First-principles data

RbSb$_{2}$Zn (P2$_{1}$/c, no. 14) was studied in hybrid DFT (HSE06), where its theoretical band-gap energy equals 0.8 eV. Within DFT (r2SCAN), SnV$_{3}$ (Cmcm, no. 63) is found to have a largest atomic magnetic moment of 0.95 μ_B, a magnetic polarization J of 0.00 T, a spin polarization ratio at the Fermi energy (absolute value) of 0.0 % and an energy change from FM to the most stable non-FM ordering of -100 meV per magnetic atom. Within PET-OMAD, harmonic (on a structure that the potential relaxed and DFT didn't), Ba3Au (Cmcm) is found to have a MLIP-predicted lowest ω$_{opt}$(Γ) (< 0 if imaginary) of -10 1/cm, a maximum phonon frequency at Γ from a machine-learned interatomic potential (no NAC) of 84 1/cm, a lowest phonon frequency at cell-doubling wavevectors from a machine-learning potential (negative if imaginary) of -17 1/cm, a most negative phonon frequency (MLIP, 0 if no imaginary modes) of -17 1/cm and a MLIP maximum phonon frequency of 93 1/cm. Within r2SCAN+rVV10, AsOYZn (P4/nmm, no. 129) is found to have a total (electronic + ionic) dielectric constant of 23. Within r2SCAN+rVV10, CaTe$_{2}$Y (R$\bar{3}$m, no. 166) is found to have a crystallographic density D$_{x}$ of 5.30 g cm⁻³, an energy of cohesion of 4.62 eV per atom and an electronic density of states at the Fermi level N(E$_{F}$) of 0.416 per eV per atom. As measured, CaCuP (hexagonal, planar Cu-P sheets, P63/mmc) has a band gap of 0.9 eV (film, optical transmission and reflection). Within DD-r2SCANH with spin-orbit coupling, CaCuP (P6$_{3}$/mmc, no. 194) is found to have a theoretical band-gap energy of 0.5 eV. Al$_{3}$NiY (Pnma, no. 62) was studied in DFT (r2SCAN), where its maximum phonon frequency ω$_{max}$ at the Gamma point (no NAC) equals 392 1/cm, its frequency of the lowest-lying optical mode equals 95 1/cm and its frequency of Y vibrating in phase with its periodic images equals 148 1/cm. Within DFT (r2SCAN), BaO$_{8}$Re$_{2}$ (I$\bar{4}$, no. 82) is found to have a total (electronic + ionic) dielectric constant of 6. BrLi$_{10}$N$_{3}$ (P$\bar{6}$m2, no. 187) was studied in hybrid DFT (HSE06), where its theoretical smallest direct band-gap energy E$_{g}$,dir equals 2.81 eV, its crystallographic density D$_{x}$ equals 1.78 g cm⁻³ and its ΔE vs. competing phases equals -6 meV atom⁻¹. MgIn2SnP4 (Pmn21) was studied in r2SCAN+rVV10 with independent particles and r2SCAN+rVV10's gap, at long wavelengths, where its IPA birefringence Δn(0) in the static limit equals 0.042 and its independent-particle refractive index in the long-wavelength limit equals 3.01. AuCd-type MoPt was studied in anisotropic Eliashberg theory in PBEsol, where its anisotropic Eliashberg T$_{c}$ equals 1.8 K. CaGe$_{2}$PdPt (I$\bar{4}$m2, no. 119) was studied in DFT (r2SCAN), where its formation energy from the elements equals -0.8 eV per atom.